Simulation summary

formula  symmetry  system  theory  result  lab value
TaW₃S₂Se₆  Pm, monoclinic  uniaxial [001] strain of +1.5%  PBE+D3(BJ)  lattice constant a 5.684 Å; unit-cell parameter b 3.280 Å; unit-cell edge length c 12.70 Å; D_calc 8.910 g/cc; average nearest-neighbor distance 2.503 Å; shortest S–X distance (X in the first shell) 2.426 Å  -
W₃MoTe₈  Pm, monoclinic  biaxial ε_∥ = +3%, (001) plane  PBE+D3(BJ)  lattice constant a 6.464 Å; unit-cell parameter b 3.593 Å; unit-cell edge length c 13.12 Å; D_calc 9.113 g/cc; average nearest-neighbor distance 2.751 Å; shortest W–X distance (X in the first shell) 2.706 Å  -
AlB2-type yttrium disilicide  -  biaxial ε_∥ = +2%, (0001) plane  PBEsol  lattice constant a 4.151 Å; unit-cell edge length c 3.836 Å; D_calc 4.208 g/cc; average nearest-neighbor distance 2.621 Å; shortest Y–X distance (X in the first shell) 3.070 Å; first-shell Y bond distance (max.) 3.070 Å  unstrained YSi2 (P6/mmm): a = 3.83, c = 4.14 Å (diffraction); unstrained YSi2 (hexagonal, P6/mmm): density = 4.265 g/cm³ (X-ray)
2H-molybdenum(IV) sulfide  -  at 1 GPa  rev-vdW-DF2  lattice constant a 3.158 Å; unit-cell edge length c 12.14 Å; D_calc 5.069 g/cc; average nearest-neighbor distance 2.406 Å; mean distance between the sulfur site and the 3 closest atoms 2.406 Å  MoS2 (molybdenite type (C7), P63/mmc) at ambient pressure: a = 3.16, c = 12.32 Å; MoS2 (molybdenite, P63/mmc) at ambient pressure: density = 5.06 g/cm³